AlSc₃O₆ (R-3) by r2SCAN => density 3.914 g/cm3, nearest-neighbor distance averaged over all atoms 1.990 Å, unit cell dimension a 5.193 Å, lattice parameter c 28.11 Å, average Sc-site bond length (6 nearest neighbors) 2.123 Å
Ni (Fm-3m) by PBE (remark: doubtful) => density 9.020 g/cm3, nearest-neighbor distance averaged over all atoms 2.482 Å, unit cell dimension a 3.509 Å, average Ni-site bond length (12 nearest neighbors) 2.482 Å [experiment: density 8.9 g/cm³ (fcc, 298 K), a = 3.524 Å (fcc)]
Ni₄Pt₃CoSi₈ (Pm) by PBEsol => density 8.827 g/cm3, nearest-neighbor distance averaged over all atoms 2.306 Å, unit cell dimension a 7.764 Å, lattice constant b 3.446 Å, lattice parameter c 7.791 Å, interaxial angle β in the conventional cell 95.02 degrees
Ga₅AsSb₄ (P4/mmm) by LDA => density 7.198 g/cm3, nearest-neighbor distance averaged over all atoms 2.942 Å, unit cell dimension a 3.641 Å, lattice parameter c 15.85 Å, average Ga-site bond length (14 nearest neighbors) 3.222 Å
GaV₄O₈ (F-43m) by r2SCAN => density 5.096 g/cm3, nearest-neighbor distance averaged over all atoms 1.889 Å, unit cell dimension a 8.058 Å, O-site bond distance averaged over the first neighbor shell 1.971 Å
Ta₅WN₆ (C2/m) by PBE => density 15.03 g/cm3, nearest-neighbor distance averaged over all atoms 2.227 Å, unit cell dimension a 12.81 Å, lattice constant b 2.914 Å, lattice parameter c 7.756 Å, interaxial angle β in the conventional cell 116.5 degrees
rocksalt CrN (Fm-3m) by PBEsol (remark: not the ground state) => density 6.588 g/cm3, nearest-neighbor distance averaged over all atoms 2.026 Å, unit cell dimension a 4.052 Å, average Cr-site bond length (6 nearest neighbors) 2.026 Å [experiment: density 6.14 g/cm³ (fcc), a = 4.15 Å (cubic rock salt, 300 K)]
Fe₂Pd₃Co (Amm2) by PBEsol => density 10.37 g/cm3, nearest-neighbor distance averaged over all atoms 2.573 Å, unit cell dimension a 4.335 Å, lattice constant b 2.661 Å, lattice parameter c 13.60 Å, average Fe-site bond length (12 nearest neighbors) 2.626 Å
GaSb (Pmmn) by PBE => density 6.567 g/cm3, nearest-neighbor distance averaged over all atoms 2.896 Å, unit cell dimension a 5.569 Å, lattice constant b 5.573 Å, lattice parameter c 3.120 Å, average Ga-site bond length (8 nearest neighbors) 3.134 Å [experiment: GaSb (cubic, F-43m): density 5.61 g/cm³]
AlGaYN₃ (P1) by PBEsol => density 4.952 g/cm3, nearest-neighbor distance averaged over all atoms 1.962 Å, unit cell dimension a 5.809 Å, lattice constant b 5.858 Å, lattice parameter c 10.33 Å
LiTaO3 (Pnma) by PBEsol => density 7.760 g/cm3, nearest-neighbor distance averaged over all atoms 1.923 Å, unit cell dimension a 5.069 Å, lattice constant b 8.493 Å, lattice parameter c 4.690 Å, min. NN distance for Ta 1.919 Å [experiment: LiTaO3 (trigonal, R3c): density 7.45 g/cm³ (single crystal, 298 K)]
PbTiCa₂O₆ (P4/mmm) by PBE => density 5.297 g/cm3, nearest-neighbor distance averaged over all atoms 2.130 Å, unit cell dimension a 4.079 Å, lattice parameter c 8.124 Å, average Ca-site bond length (12 nearest neighbors) 2.883 Å
AlInO3 (R32) by PBEsol => density 5.951 g/cm3, nearest-neighbor distance averaged over all atoms 1.973 Å, unit cell dimension a 5.192 Å, lattice parameter c 13.61 Å, average Al-site bond length (6 nearest neighbors) 1.954 Å
Sn₂AuPd₅ (Amm2) by PBEsol => density 12.49 g/cm3, nearest-neighbor distance averaged over all atoms 2.783 Å, unit cell dimension a 4.627 Å, lattice constant b 5.729 Å, lattice parameter c 9.698 Å, average Pd-site bond length (12 nearest neighbors) 2.833 Å
SnHfPb₂O₆ (P4/mmm) by LDA => density 10.06 g/cm3, nearest-neighbor distance averaged over all atoms 2.183 Å, unit cell dimension a 4.067 Å, lattice parameter c 8.055 Å, average Sn-site bond length (6 nearest neighbors) 2.019 Å
B20 CoSi, (001) biaxial strain, ε = -4.5% by PBEsol => density 7.200 g/cm3, nearest-neighbor distance averaged over all atoms 2.224 Å, minimum distance from Si to its nearest neighbors 2.224 Å, d_max from Si to its first coordination shell 2.757 Å, strain perpendicular to the (001) plane 4.309 % [experiment: unstrained CoSi (P213): density 6.56 g/cm³ (300 K)]
Al₂Sc₅N₇ (C2/m) by PBEsol => density 4.286 g/cm3, nearest-neighbor distance averaged over all atoms 2.143 Å, unit cell dimension a 13.56 Å, lattice constant b 3.082 Å, lattice parameter c 7.556 Å, interaxial angle β in the conventional cell 112.4 degrees
GeSc₂Se₂Te₂ (I-4m2) by r2SCAN => density 5.210 g/cm3, nearest-neighbor distance averaged over all atoms 2.779 Å, unit cell dimension a 5.782 Å, lattice parameter c 10.98 Å, average Sc-site bond length (6 nearest neighbors) 2.853 Å
GeSi₃O₈ (P2/m) by PBE => density 4.663 g/cm3, nearest-neighbor distance averaged over all atoms 1.802 Å, unit cell dimension a 4.293 Å, lattice constant b 2.744 Å, lattice parameter c 8.612 Å, interaxial angle β in the conventional cell 90.28 degrees
InBN₂ (Cmm2) by rev-vdW-DF2 => density 4.522 g/cm3, nearest-neighbor distance averaged over all atoms 1.599 Å, unit cell dimension a 2.884 Å, lattice constant b 7.107 Å, lattice parameter c 5.505 Å, average In-site bond length (3 nearest neighbors) 2.018 Å
chalcopyrite AlCuSe₂ by PBE => density 4.639 g/cm3, nearest-neighbor distance averaged over all atoms 2.433 Å, unit cell dimension a 5.647 Å, lattice parameter c 11.15 Å, average Al-site bond length (4 nearest neighbors) 2.430 Å [experiment: density 4.7 g/cm³ (chalcopyrite), a = 5.604 Å]
TiZr₂HfN₄ (Imma), Imma chemical order, 62% hetero-pairs by PBE => density 8.400 g/cm3, nearest-neighbor distance averaged over all atoms 2.243 Å, unit cell dimension a 6.378 Å, lattice constant b 9.026 Å, lattice parameter c 6.385 Å
AlScB₂N₄ (P1), P1 chemical order, 67% hetero-pairs by PBEsol (remark: doubtful: the cells may differ in a second way, such as a distortion that only some of them made, so their differences needn't come from the stated change) => density 2.874 g/cm3, nearest-neighbor distance averaged over all atoms 1.579 Å, unit cell dimension a 5.519 Å, lattice constant b 5.840 Å, lattice parameter c 8.414 Å
TaWS₂Se₂ (P-6m2) by PBE+D3(BJ) => density 8.416 g/cm3, nearest-neighbor distance averaged over all atoms 2.502 Å, unit cell dimension a 3.283 Å, lattice parameter c 12.41 Å, average Ta-site bond length (6 nearest neighbors) 2.568 Å